Computed values

With WC, we obtain for HfMn3Ga8 (P3m1) an average DOS within approximately ±0.4 eV of the Fermi level of 0.472 states/eV per atom, a near-E<sub>F</sub> spin polarization of -10.59 % and a highest spin magnetic moment among all atomic sites of 3.666 Bohr magnetons.
With PBEsol, we obtain for TiCr2 (Fd-3m) (at 8 GPa) a mean atomic volume of 12.5 Å³ per atom. When TiCr2 (P63/mmc) at ambient pressure is measured, the volume is 14.05 Å³/atom (diffraction).
With PET-OMat-S (machine-learned potential), we obtain for SnCdMg<sub>4</sub>S<sub>6</sub> (P2/m) a ΔH<sub>f</sub> of -1.07 eV atom⁻¹.
Calculations on Zn<sub>5</sub>HgS<sub>5</sub>Se (P3m1) with PET-MAD-S 1.6 (machine-learned potential) yield a bulk modulus of 68 GPa.
With r2SCAN, we obtain for Zr<sub>2</sub>HfC<sub>2</sub> (Immm) an average DOS within approximately ±0.2 eV of the Fermi level of 0.420 states/eV per atom, a shear modulus (VRH average) of 114.2 GPa, a polycrystalline Young's modulus (Hill) of 280.3 GPa, a ν (Hill average) of 0.227, a longitudinal acoustic velocity (polycrystalline average) of 6.250 km/s and an aggregate shear-wave velocity V<sub>S</sub> of 3.713 km/s.
With r2SCAN+D3(BJ), we obtain for C<sub>3</sub>H<sub>3</sub>N<sub>7</sub>Se<sub>3</sub> (P-1) a calculated band gap of 0.00 eV.
With PBEsol, we obtain for GaIr<sub>2</sub>Ti (I4/mmm) (-3% strain applied along the [001] axis) a mean atomic volume of 14.0 Å³ per atom.
Calculations on OsRuLaSi<sub>2</sub> (I-4m2) with HSE06 yield a mean atomic volume of 17.7 Å³ per atom.